Computed values

## monoclinic TiSiN2O(010) surface (No. 9), 5.8 Å thick film
PW91 results
E_vac − E_VBM: 5.10 eV

## WSTe (R3m), sheet, 1 layer
HSE06 results
remark: doubtful
E_vac − E_VBM: 4.74 eV

## rhombohedral ScInN2(11-20) surface (No. 166), 6.6 Å thick film
GGA-PBEsol results
E_vac − E_VBM: 4.43 eV

## hexagonal Al2CO(11-20) surface (No. 187), 3.5 Å thick film
GGA-PBEsol results
E_vac − E_VBM: 5.55 eV

## PbSiC2 (P3m1), (11-20) surface, 6.8 Å film
PBE+D3(BJ) results
E_vac − E_VBM: 4.87 eV

## orthorhombic Ta2O5(010) surface (No. 59), 19.5 Å thick film
GGA-PBEsol results
E_vac − E_VBM: 5.64 eV

## monoclinic YNbO4(100) surface (No. 4), 15.6 Å thick film
GGA-PBE results
E_vac − E_VBM: 6.78 eV

## orthorhombic GeS, two-dimensional structure, 3-layer-thick film
HSE06@PBE results
E_vac − E_VBM: 5.27 eV
experiment: GeS (orthorhombic layered, Pnma): ionisation energy 5.74 eV (XPS)

## trigonal CaMg2Bi2(0001) surface (No. 164), 22.8 Å thick film
PBEsol+D3(BJ) results
E_vac − E_VBM: 3.76 eV

## orthorhombic Pb3Sn2Se2Te3(010) surface (No. 44), 6.3 Å thick film
GGA-PBEsol results
E_vac − E_VBM: 4.00 eV

## tetragonal SnSiGe2(110) surface (No. 122), hydrogen-terminated film, 6.3 Å thick
r²SCAN results
E_vac − E_VBM: 4.81 eV

## GaAs(110) surface, 4.0 Å thick film
HSEsol results
E_vac − E_VBM: 5.71 eV
experiment: ionisation energy 5.5 eV (zinc blende, single crystal, (110) face, cleaved in UHV)

## monoclinic MoWS4 (No. 12), two-dimensional structure, 1L nanosheet
vdW-DF-C09 results
E_vac − E_VBM: 5.91 eV

## CuPt-ordered Ga2AsSb(11-20) surface, 6.3 Å thick film
GGA-PBE results
E_vac − E_VBM: 4.65 eV

## rhombohedral In2PSb(11-20) surface (No. 160), 6.6 Å thick film
GGA-PBEsol results
E_vac − E_VBM: 4.87 eV

## r-BN (R3m), sheet, 3 layers
HSE06 results
remark: doubtful
E_vac − E_VBM: 6.43 eV

## trigonal Ge3C(11-20) surface (No. 156), 7.2 Å thick film
GGA-PBEsol results
E_vac − E_VBM: 4.51 eV

## orthorhombic SnGeN2(010) surface (No. 46), 3.8 Å thick film
r²SCAN results
E_vac − E_VBM: 5.17 eV

## rhombohedral Al2PAs(11-20) surface (No. 160), 7.9 Å thick film
HSEsol results
E_vac − E_VBM: 6.04 eV

## monoclinic W3S4Se2 (No. 8), two-dimensional structure, 4-layer-thick film
HSE06+D3(BJ) results
remark: doubtful
E_vac − E_VBM: 4.06 eV

## rhombohedral GeSb2Te4 (No. 160), two-dimensional structure, 1L nanosheet
r²SCAN results
remark: doubtful
E_vac − E_VBM: 4.62 eV

## BAs, (110) film, about 14 Å thick, with P for the outermost As
GGA-PBEsol results
E_vac − E_VBM: 5.05 eV

## hexagonal-diamond Ge(11-20) surface, hydrogen-terminated film, 10.0 Å thick
GGA-PBE results
E_vac − E_VBM: 4.52 eV

## trigonal Ga3PAs2(11-20) surface (No. 156), 7.9 Å thick film
GGA-PBEsol results
E_vac − E_VBM: 5.09 eV

## tetragonal In2GaP3(100) surface (No. 119), 8.1 Å thick film
PBE+D3(BJ) results
E_vac − E_VBM: 5.20 eV

## monoclinic Hf2SnS3Se3 (No. 8), two-dimensional structure, 2-layer-thick film
PBE+D3(BJ) results
E_vac − E_VBM: 5.87 eV

## HfS3 (P21/m), sheet, 1 layer
PBE+D3(BJ) results
E_vac − E_VBM: 5.88 eV

## CsI, (001) surface slab, approx. thickness 8 Å, K instead of the outermost Cs
HSE03 results
E_vac − E_VBM: 6.27 eV

## GeTe, (10-10) surface slab, film thickness ~7 Å
GGA-PBEsol results
E_vac − E_VBM: 4.28 eV

## trigonal GaAl2Sb3(11-20) surface (No. 156), 4.4 Å thick film
GGA-PBEsol results
E_vac − E_VBM: 5.04 eV

## B4 MgSe(11-20) surface, 8.4 Å thick film
PBEsol+D3 results
E_vac − E_VBM: 6.29 eV

## HfO2, (100) surface slab, approx. thickness 10 Å, Se instead of the outermost O
AM05 results
E_vac − E_VBM: 5.26 eV